Computed values

Crystal  Symmetry  Case  Theory  Remark  Result  observed
Sr3Mn10O17  R-3m  -  PBE+U  -  maximum local spin moment 4.480 Bohr magnetons  -
Cs3RbCr2O5  Cm  -  PBE+U  -  maximum local spin moment 2.900 Bohr magnetons  -
Lu5V2C7  Cmmm  -  DFT (PBE)  -  maximum local spin moment 0.000 Bohr magnetons  -
CdMnTe2  P4/mmm  -  HSE06 hybrid DFT  not the ground state  maximum local spin moment 4.559 Bohr magnetons  -
tapiolite FeTa2O6  -  ferromagnetic (001) planes stacked antiferromagnetically  PBEsol+U  -  maximum local spin moment 3.704 Bohr magnetons  FeTa2O6 (P42/mnm): ordered moment 4.08 μB (for Fe)
Cs3CoBr5  I4/mcm  (001) plane strained biaxially by +2%  HSE06 hybrid DFT  -  maximum local spin moment 2.621 Bohr magnetons  -
NaMnF4  P2_1/c  ferromagnetic (001) planes stacked antiferromagnetically  DFT (PBE)  -  maximum local spin moment 3.586 Bohr magnetons; energy difference ΔE with respect to the ferromagnetically initialised state 6.49 meV per Mn atom  NaMnF4 (P21/c): ordered moment 3.52 μB (for Mn, at a low temperature, by neutron diffraction, on a powder)
Co3Ag3Sn2  Pmm2  +2% biaxial strain in the (100) plane, other dimensions held  DFT (PBE)  doubtful: the k-mesh, or the interpolation on it, may be too coarse  maximum local spin moment 1.638 Bohr magnetons  -